How well do first-principles methods describe C5H6O2 (P21/c)?

Volume
- calculated, BEEF-vdW: 9.761 Å³/atom
- calculated, PET-OMAD-S+D3(BJ) (machine-learned potential): 8.458 Å³/atom
- experiment: 9.14 Å³/atom (163 K, diffraction)